Crystal	Symmetry	System	Method	Remark	Result	experiment
ferroelectric LiTaO3	-	(11-20) surface plane, 10.3 Å film	PBEsol	-	CBM depth below vacuum 3.42 eV	-
zinc tin oxide ZnSnO3	C2/m	(001) surface plane, 6.0 Å film	PBE	-	mean nearest-neighbor separation 1.957 Å; slab thickness between the outermost nuclei 4.766 Å; shortest interatomic distance 1.903 Å	-
Ca3AsPO8	R3m	-	MACE-MPA-0+D3(BJ) (machine-learned potential)	-	formation energy from the elements -2.81 eV per atom	-
Si5C	I-4m2	B substituting for C, 1 in 5	BLYP	-	N(E) within ~0.4 eV of E_F 0.136 states/eV per atom	-
CdSnP2 chalcopyrite	-	-	GLLB-SC	-	calculated E_gap 1.05 eV	band gap 1.17 eV
Bi2SbTe3	P3m1	neutral Sb monovacancy (V_{Sb}) (6-fold site), 36-atom cell	PBE+D3(BJ)	-	calculated max. energy gap near E_F 0.208 eV; calculated highest occupied to lowest unoccupied eigenvalue gap 0.000 eV	-
wurtzite LiF	P63mc	F-site S (S_{F}), 1 in 18	PBE+D3(BJ)	doubtful: it includes the strain energy of another functional's geometry	ΔE_sub 6.20 eV	-
rock-salt NaBr	Fm-3m	(001) surface, 9.1 Å film	LDA+SOC	-	CBM depth below vacuum 2.66 eV	NaBr (Fm-3m): electron affinity 0.4 eV (experimental parameter quoted from the review by Poole et al.)